formula	symmetry	system	functional	remark	result	measured
Ni2RuGe	Fm-3m	-	PW91	-	enthalpy of formation 0.10 eV/atom	-
cristobalite-type boron orthophosphate	-	-	HSE06@PBE	-	computed lowest direct bandgap 9.793 eV	-
SrAl2SnO6	P4/mmm	-	PBE	doubtful: it includes the strain energy of another functional's geometry	enthalpy of formation -2.22 eV/atom	-
ordered MgSe0.25Te0.75	P3m1	-	TASK	-	computed lowest direct bandgap 4.263 eV	-
Tl2TeCl6	Fm-3m	ε_[001] = +2%, uniaxial	PET-MAD-S 1.6 (machine-learned potential)	-	volume per atom 29.1 Å3/atom	unstrained Tl2TeCl6 (Fm-3m): volume = 28.68 Å³/atom (diffraction)
AlBN2	P-6m2	under 3 GPa pressure	PET-MAD-S 1.6+D3(BJ) (machine-learned potential)	-	volume per atom 11.6 Å3/atom	-
Ba3HfTi2O9	Pmm2	biaxial ε∥ = -1.2%, (100) plane	r2SCAN	-	electron band mass 0.94 mₑ	-
CuNi3	I4/mmm	under 6 GPa pressure	PW91	-	magnetic moment per atom 0.37 μ_B/atom	-
FeAu4	R-3m	-	MACE-MPA-0 (machine-learned potential)	-	bulk modulus B0 128 GPa	-
ordered GaP0.5As0.5	Cm	(001)-plane biaxial strain: +4.5%, cell clamped out of plane	HSE06@PBE	-	computed lowest direct bandgap 0.549 eV	GaP0.5As0.5 (alloy, F-43m): smallest direct gap = 2.04 eV (polycrystal, 1e+17 carriers per cm³, 300 K, electroreflectance)
HgBrI	P-4m2	-	LDA	-	computed lowest direct bandgap 0.731 eV	HgBrI (alloy, Cmc21): band gap = 2.7 eV (approximate absorption edge from UV-vis diffuse reflectance)
face-centered cubic elemental ruthenium	-	-	r2SCAN	-	near-Fermi-level density of states (DOS, window half-width ≈ 0.2 eV) 1.011 states/eV per atom; mean magnitude of the group velocity on the Fermi surface 7.186 10⁵ m/s	-
In4P2NSb	R3m	-	r2SCAN	-	enthalpy of formation -0.07 eV/atom	-
V2SiN2S2	P-6m2	-	MACE-MPA-0 (machine-learned potential)	-	bulk modulus B0 156 GPa	-
Sr3V2ReO9	C2	-	PBE+U	-	enthalpy of formation -2.80 eV/atom	-
cadmium tin nitride (CdSnN2)	R3m	at the lattice parameters of ZnSnN2	LDA	-	mean NN distance 1.987 Å; mean Cd-site bond distance (CN = 4) 2.080 Å	-
PtPdSi2	P2_1/m	-	PET-OMat-S (machine-learned potential)	without LO-TO splitting	highest-frequency Γ mode without LO–TO splitting 386 cm⁻¹	-
chalcopyrite magnesium silicon arsenide	-	-	r2SCAN	-	bulk modulus B0 66 GPa	-
GdAl12Pb16	I-43m	-	PBE+U	-	maximum local spin moment 6.980 Bohr magnetons	-
Cs2Au2I3Cl3	Fmm2	ε_[001] = -1.2%, uniaxial	PET-OMAD-S+D3(BJ) (machine-learned potential)	-	volume per atom 32.0 Å3/atom	-
Zn4GeSiO8	I-4	+3.6% shear strain between [001] and [100]	SevenNet-l3i5 (machine-learned potential)	-	elastic strain energy 2.976 meV/atom; τ_shear 2.170 GPa	-
WTa2N3	P-6m2	on the lattice of WMo2N3	rSCAN	-	near-Fermi-level density of states (DOS, window half-width ≈ 0.2 eV) 0.327 states/eV per atom	-
ordered Mg0.5Zn0.5O	P-4m2	biaxial ε∥ = -1.2%, (100) plane	PBE	-	unit-cell edge length c 4.496 Å; ρ 4.175 g/cc; mean NN distance 1.981 Å; shortest Zn nearest-neighbour distance 2.001 Å; maximum distance from Zn to its first-shell neighbors 2.004 Å; lattice strain perpendicular to the (100) planes 1.022 %	-
Ga2Al3P2As3	R3m	-	MACE-MPA-0 (machine-learned potential)	without LO-TO splitting	highest-frequency Γ mode without LO–TO splitting 408 cm⁻¹	-